DFT results

compound  space group  system  theory  average volume per atom [Å³/atom]  measured
InS  P63/mmc  relaxed from P63/mmc  PBE+D3(BJ)  26.1  InS (Pnnm): volume = 23.29 Å³/atom (diffraction)
W2Fe4O9  P-3c1  -  PBE+U  11.3  -
GeSiO4  Cmmm  -1.2% uniaxial strain along [001]  rigid-ion Morse (force field)  8.8  -
Mn3Sn2O9  Cc  -  PBE+U  13.7  -